Simulation summary

We ran r²SCAN on TiVC (R-3m) and found that its mean density of states in a window of roughly ±0.2 eV centred on E$_F$ is 0.712 states/eV per atom, its orientationally averaged unscreened plasma frequency is 3.005 eV, its free-carrier plasma energy in the ab plane is 3.350 eV, its free-carrier plasma energy in the c direction is 2.157 eV, its bulk resistivity × MFP, directional mean is 15.31 10⁻¹⁶ Ω m² and its basal-plane ρλ is 12.81 10⁻¹⁶ Ω m².
When NiCuAl$_2$ (P4/mmm) is calculated with HSE, the bulk modulus B is 148 GPa.
We ran SevenNet-l3i5 (machine-learned potential) on PtNi (R-3m) (+1% biaxial strain in the (11-20) plane, other dimensions held) (remark: without LO-TO splitting) and found that its maximum zone-center phonon frequency (no LO-TO splitting) is 249 1/cm.
When YCu$_2$Sn (I4/mmm) (same cell size and shape as YRh$_2$Sn) is calculated with GGA-PBEsol, the basal-plane ρλ is 12.45 10⁻¹⁶ Ω m² and the ρλ along the c-axis is 12.92 10⁻¹⁶ Ω m².
We ran PET-OMat-S (machine-learned potential) on CaCuAl$_4$Ge$_2$ (R$\bar{3}$m) and found that its volume is 19.6 Å³/atom.
We ran LDA on Ba$_4$TeO$_3$ (Pm$\bar{3}$m) (remark: doubtful: it includes the strain energy of another functional's geometry) and found that its ΔE$_f$ is -1.98 eV atom⁻¹.
When ordered AlP$_{0.4}$As$_{0.4}$Sb$_{0.2}$ (Imm2) (pressure: 6 GPa) is calculated with r²SCAN, the a-axis lattice constant is 3.940 Å, the unit cell dimension b is 3.941 Å, the lattice parameter c is 27.76 Å, the density ρ is 3.609 g/cm3, the mean NN distance is 2.392 Å and the distance from phosphorus to the closest atom in its first coordination shell is 2.349 Å.
When La$_2$Zn$_2$PSbO$_2$ (P4mm) (ε = +3% along [100], all other strain components zero) is calculated with PET-OMAD-S (machine-learned potential), the lowest zone-centre optic mode frequency (negative when imaginary) is 34.58 1/cm.
We ran SevenNet-0 (machine-learned potential) on Cs$_3$SO$_4$H (P$\bar{4}$3m) (same cell size and shape as Cs$_3$SO$_4$F) and found that its lowest zone-centre optic mode frequency (negative when imaginary) is -40.82 1/cm.
When LiMg2Ir3Ni3Ga3 (Imm2) is calculated with AM05 (remark: doubtful: it includes the strain energy of another functional's geometry), the energy of mixing ΔE$_{mix}$ (reference states: MgIrNiGa and LiIrNiGa, both in space group F$\bar{4}$3m) is -4.176 meV atom⁻¹.
We ran r²SCAN on Y$_2$LaInO (P4/mmm) and found that its density ρ is 6.351 g/cm3, its mean NN distance is 2.632 Å, its a-axis lattice constant is 4.825 Å, its lattice parameter c is 5.026 Å and its average La-site bond length (2 nearest neighbors) is 2.513 Å.
When PdNiSi$_2$ (Pmn2$_1$) is calculated with rSCAN, the mean density of states in a window of roughly ±0.2 eV centred on E$_F$ is 0.285 states/eV per atom.
We ran PBEsol+DMFT on NbVAg$_8$ (Cmmm) and found that its largest long-lived d-shell local moment in the paramagnetic state is 1.053 μB, its max. instantaneous d moment is 2.257 μB and its m*/m$_{band}$ is 1.475.
When Hf5TiMo2Ga4 (Cm) is calculated with SevenNet-0 (machine-learned potential), the largest normal-mode wavenumber at the simulation cell's Brillouin-zone center is 168.8 1/cm and the energy of mixing ΔE$_{mix}$ (reference states: Ti$_3$MoGa$_2$ and Hf$_3$MoGa$_2$, both in space group Cmmm) is 13.87 meV atom⁻¹.
We ran vdW-DF2 on SrCa3S4 (P4/mmm) (-1.5% uniaxial strain along [110]) and found that its volume is 25.6 Å³/atom.
We ran HSE on TaMoNiAl (F$\bar{4}$3m) and found that its longitudinal wave speed c$_L$ in a polycrystal is 5.618 km/s, its transverse wave speed c$_T$ in a polycrystalline solid is 3.018 km/s and its θ$_D$^el is 410.5 K.
We ran r²SCAN on Cs4TlI4Cl (I4) (+1.6% uniaxial strain along [100]) (remark: without LO-TO splitting) and found that its maximum zone-center phonon frequency (no LO-TO splitting) is 105 1/cm.
When TaPt$_2$Al (P4/mmm) is calculated with PET-OMat-S (machine-learned potential), the volume is 15.5 Å³/atom.
We ran r²SCAN on ordered Na$_{0.5}$Li$_{0.5}$InTe$_2$ (I$\bar{4}$) (sheared by +4.5% between the [001] and [100] axes) and found that its mean NN distance is 2.833 Å, its distance from indium to the closest atom in its first coordination shell is 2.794 Å and its distance from In to its farthest first-shell neighbor is 2.825 Å.
We ran HSE03 on Sr$_2$CaZr$_3$N$_6$ (C2/m) and found that its bulk modulus B is 168 GPa.
When TaW$_4$ (I4/m) is calculated with r2SCAN+SOC, the mean density of states in a window of roughly ±0.2 eV centred on E$_F$ is 0.341 states/eV per atom.
When BeHg$_3$Te$_2$S$_2$ (Cmm2) is calculated with r²SCAN, the volume is 27.1 Å³/atom.
We ran LDA+SOC on MnZn$_5$ (Cmmm) and found that its magnetic moment per atom is 0.42 μB/atom.
We ran HSE on Cd3ZnSe4 (Amm2) and found that its volume is 27.5 Å³/atom.
When L10 VPt is calculated with HSE, the computed VBM–CBM gap is 0.00 eV.
We ran GGA-PBEsol on Ta$_2$NbV$_2$N$_5$ (P3m1) (remark: without LO-TO splitting) and found that its maximum zone-center phonon frequency (no LO-TO splitting) is 646 1/cm.
We ran PBEsol+SOC on VCo3Al2 (P4/mmm) and found that its mean density of states in a window of roughly ±0.2 eV centred on E$_F$ is 0.755 states/eV per atom, its largest local magnetic moment (spin contribution) is 0.666 μB and its maximum absolute local orbital moment is 0.019 μB.
When NiCuTe (F-43m) is calculated with WC, the mean density of states in a window of roughly ±0.2 eV centred on E$_F$ is 0.519 states/eV per atom and the mean magnitude of the group velocity on the Fermi surface is 5.921 10⁵ m/s.
When HfV$_3$B$_8$ (P6/mmm) is calculated with PBEsol+DMFT, the largest long-lived d-shell local moment in the paramagnetic state is 0.144 μB, the max. instantaneous d moment is 1.772 μB and the m*/m$_{band}$ is 1.174.
We ran r2SCAN+SOC on In2Al2N3P (P3m1) and found that its ΔE$_f$ is -0.55 eV atom⁻¹.
When B1 ZrN is calculated with HSE12s, the volume is 11.8 Å³/atom. As measured, ZrN (Fm-3m) has a volume of 11.99 Å³/atom (diffraction).
When ordered SrZr$_{0.5}$Ti$_{0.5}$O$_3$ (Pm) is calculated with GGA-PBEsol, the ⟨ε$_∞$⟩ is 3.454 and the isotropically averaged refractive index n(λ → ∞) is 1.858.